rVV10 gives Sn5Cd3O8 (Cm) a heat of formation of -1.22 eV atom⁻¹.
DFT (PBEsol) predicts that ordered GeS0.5Te0.5 (Cm, No. 8) (+2% biaxial strain parallel to (001)) (remark: doubtful: the gap is so narrow that the bands may be inverted) has a harmonic average of the effective mass of holes over crystal directions of 0.193 mₑ.
DFT (r2SCAN) predicts that Ga2InBN4 (P3m1, No. 156) has a length of lattice vector a of 3.137 angstrom, a length of lattice vector c of 10.36 angstrom, a D_calc of 6.039 g cm⁻³, an avg. NN distance r_NN of 1.822 angstrom, a shortest center-to-vertex distance in the In coordination polyhedron of 2.056 angstrom and a largest In–ligand distance in the first coordination shell of 2.130 angstrom.
PET-OMat-S (machine-learned potential) predicts that NaLaCu10 (P6/mmm) has an atomic volume of 15.2 Å3/atom.
DFT (PBEsol) predicts that t-zirconia (+2.4% biaxial strain parallel to (001)) has a perpendicular strain ε_⊥ along the (001) normal of -0.892 %.
GFN1-xTB (tight binding) gives ScGa5N6 (R3, No. 146) an atomic volume of 12.3 Å3/atom.
DFT (r2SCAN) predicts that Ba3La2S6 (I4/mmm) (remark: doubtful) has a harmonic average of the effective mass of holes over crystal directions of 0.783 mₑ.
DFT (LDA) predicts that ordered Hf0.25Zr0.75Se2 (P-3m1, No. 164) (+0.5% biaxial strain parallel to (0001)) has a strain-induced change in total energy of 0.552 meV/atom and a half-trace of the in-plane stress tensor (compression negative) of 0.736 GPa.
MACE-MPA-0+D3(BJ) (machine-learned potential) predicts that TaTiScO6 (P42nm, No. 102) has a lowest optical phonon frequency at Γ (imaginary shown as negative) of 38.91 1/cm.
GW (G0W0@PBEsol) gives MgO (F-43m) a calculated electronic band gap of 5.79 eV. Experiment gives MgO (rock-salt, Fm-3m) a band gap of 7.8 eV (approximate).
PW91 predicts that ZnNiPCl (I-4m2) (at 1.5 GPa) has a DOS within ~0.2 eV of E_F of 0.557 states/eV per atom.
DFT (PBE) gives ScGe2SbTe5 (P3m1, No. 156) (-1.5% biaxial strain parallel to (0001)) a calculated smallest valence-to-conduction band gap at the same k-point of 0.434 eV.
DFT (PBEsol) predicts that LuNbO4 (P-4m2) (on the lattice of ScNbO4) (remark: without LO-TO splitting) has a top zone-centre optical mode of 688 1/cm.
optB86b-vdW predicts that Ti3VC2N2 (R3m) has a DOS within ~0.2 eV of E_F of 0.433 states/eV per atom.
DFT (PBEsol) predicts that V2Mn2GeSi (P4mm, No. 99) (remark: not the ground state) has a magnetic moment of 0.49 μB per atom.
DFT (PBE) gives Mg2ScV (Pmmm) (no spin) a DOS within ~0.4 eV of E_F of 1.432 states/eV per atom and an energy difference E − E_FM (reference initialized as FM) of 389.2 meV per V atom.
LDA (VWN) predicts that an ultrathin sheet of vanadium diselenide (VSe2) has a magnetic moment of 0.30 μB per atom.
MACE-MPA-0 (machine-learned potential) gives potassium lutetium sulfide (KLuS2) (R-3m, No. 166) a lowest optical phonon frequency at Γ (imaginary shown as negative) of 93.16 1/cm.
DFT (PBEsol) gives manganese mononitride (MnN) (P63/mmc, No. 194) (remark: not the ground state) a DOS within ~0.2 eV of E_F of 0.918 states/eV per atom, a mean Fermi speed of 2.195 10⁵ m/s, a spin polarization near the Fermi level of 27.19 %, a highest spin magnetic moment among all atomic sites of 1.550 Bohr magnetons and a total energy per atom referenced to the wurtzite (B4) structure of -49.35 meV/atom. In the lab, MnN (theta-MnN, tetragonally distorted NaCl type, I4/mmm) shows an ordered moment of 3.3 μB (for Mn, 300 K, neutron powder diffraction).
DFT (PBEsol) predicts that hcp nickel has a DOS within ~0.2 eV of E_F of 1.947 states/eV per atom, a mean Fermi speed of 2.212 10⁵ m/s, a spin polarization near the Fermi level of -83.20 % and a highest spin magnetic moment among all atomic sites of 0.639 Bohr magnetons. As measured, Ni (Fm-3m) has an ordered moment of 0.6 μB (for Ni, reduced to saturation at 0 K).
MACE-MPA-0 (machine-learned potential) gives Sc2YLaO6 (I-42m, No. 121) an atomic volume of 13.0 Å3/atom.
MACE-MPA-0 (machine-learned potential) gives CuCaO2 (P4/mmm, No. 123) a lowest optical phonon frequency at Γ (imaginary shown as negative) of 104.7 1/cm.
PBE+U gives VFeOF5 (P31, No. 144) a length of lattice vector a of 5.315 angstrom and a length of lattice vector c of 13.42 angstrom.
MACE-MPA-0 (machine-learned potential) gives AlGaIn2S6 (P-6m2, No. 187) a lowest optical phonon frequency at Γ (imaginary shown as negative) of -83.57 1/cm.